DFT results

crystal  symmetry  case  theory  result  expt.
rhombohedral CaNiO₂  No. 166  -  r2SCAN, Reuss's bound at 300 K  r2SCAN-calculated K_Reuss at 300 K 147.9 GPa  -
Pb2GeO6  P321  (30-32) surface  r2SCAN  surface energy σ 0.99 J m⁻²  -
tetragonal Ag₂HgZn₂  No. 139  -  r2SCAN+rVV10  density ρ 11.04 g/cm³; energy above the convex hull of competing phases 49 meV/atom; cohesion energy 2.08 eV per atom; density of states at the Fermi level 0.21 per eV per atom  -
Ag2ZnSiTe4  I-4  -  HSE06+D3  net magnetic moment μ 0.00 μB per atom  -
rhombohedral perovskite KNbO₃  -  -  at 0 K, r2SCAN  largest component of the clamped Pockels tensor 40.33 pm/V; maximum clamped electro-optic figure of merit n³r 425.5 pm/V; maximum clamped n³r/ε (ε along the applied field) 14.57 pm/V  -
cubic Sc₂PdAg  No. 225  -  PBEsol  atomic volume 18.3 A^3/atom  -
SnTa2O6  P4  -  HSE06  computed minimum direct band gap 3.39 eV; computed band gap including spin-orbit coupling 3.19 eV  -
Sb2As  P-3m1  -  r2SCAN+rVV10  density ρ 6.87 g/cm³; energy above the convex hull of competing phases 84 meV/atom; cohesion energy 2.81 eV per atom; density of states at the Fermi level 0.44 per eV per atom  -
monoclinic Cu₂ZnGeTeS₃  No. 8  -  r2SCAN  density ρ 4.96 g/cm³; energy above the convex hull of competing phases 52 meV/atom; cohesion energy 3.47 eV per atom  -
monoclinic CuGeO₃  No. 14  -  r2SCAN+U  frequency of the highest optical mode at q = 0 neglecting LO–TO splitting 782 cm^-1; relative contribution of the strongest band to the total infrared intensity 20 %; band strength A of the most intense infrared absorption 645 km/mol per formula unit; total integrated infrared absorption intensity per unit volume 61.53 km/mol per Å³; wavenumber of the most intense infrared absorption band 548 cm^-1  CuGeO3 (orthorhombic, non-dimerized, Pmma): highest zone-centre phonon 890.9 cm⁻¹ (single crystal, inelastic neutron scattering)
NaPd2Te3  R3m  -  anisotropic Eliashberg theory in r2SCAN  anisotropic Eliashberg Tc (r2SCAN) 2.3 K  -
rhombohedral Ba₄PbBi₃O₁₂  No. 148  -  r2SCAN, from the optical spectrum  plasma frequency ωp of the free electrons 2.37 eV  -
gamma-BiB3O6  P21/c  -  MPB, on r2SCAN with the gap of HSE06  shortest anomalous-dispersion wavelength λ_min of a waveguide 626 nm  -
orthorhombic ZnGaO(BO₃)  No. 62  -  r2SCAN  atomic volume 9.5 A^3/atom  -
monoclinic PbGeS₂  No. 14  -  r2SCAN+rVV10  net magnetic moment μ 0.00 μB per atom  -
orthorhombic Pa₃C  No. 71  (010)-oriented surface  r2SCAN+rVV10  work function φ 3.29 eV  -
galenobismutite (PbBi₂S₄)  -  -  HSEsol  heat of formation -0.43 eV per atom  -
rhombohedral ScAl₃O₆  No. 146  temperature: 300, grain: 20  Boltzmann equation in r2SCAN  mean κ_lat at T = 300 K obtained by solving the phonon Boltzmann equation with r2SCAN force constants 15.00 W/mK; smallest principal value of the lattice thermal conductivity tensor at 300 K from the Boltzmann transport equation with r²SCAN 14.84 W/mK; max-to-min anisotropy ratio of the phonon thermal conductivity at 300 K from r²SCAN BTE calculations 1.02; average phonon broadening relative to mode frequency at 300 K from the BTE with the r2SCAN functional 1.20 %; off-diagonal share of the lattice thermal conductivity at 300 K from r2SCAN Boltzmann transport 3.00 %; r2SCAN orientationally averaged lattice thermal conductivity κ_lat for 20 nm grains at 300 K 5.4 W/mK  -
trigonal LiYMg₂Cd₄Te₈  No. 164  -  r2SCAN+rVV10  heat of formation -0.87 eV per atom  -
tetragonal Ba₈CdSnSb₆O₂₄  No. 119  -  r2SCAN+rVV10  static relative permittivity εs entering the polaron model 35.3; mean longitudinal optical phonon energy ħω_LO 51 meV  -
colquiriite-type LiSrAlF₆  -  -  r2SCAN  shear modulus 32 GPa; tensile modulus 82 GPa  Young's modulus 109 GPa (trigonal, 300 K)
monoclinic Hg₃V₂O₆  No. 14  -  r2SCAN  density ρ 7.11 g/cm³; energy above the convex hull of competing phases 7 meV/atom; cohesion energy 4.23 eV per atom  -
monoclinic GaNb₃S₆  No. 8  -  HSE06  heat of formation -1.13 eV per atom  -
trigonal Bi₂Se₂S  No. 164  -  r2SCAN with the gap of HSE06, with independent particles  extinction coefficient k of the film at 365 nm 3.51; optical constant n of the film at a wavelength of 365 nm 4.56  -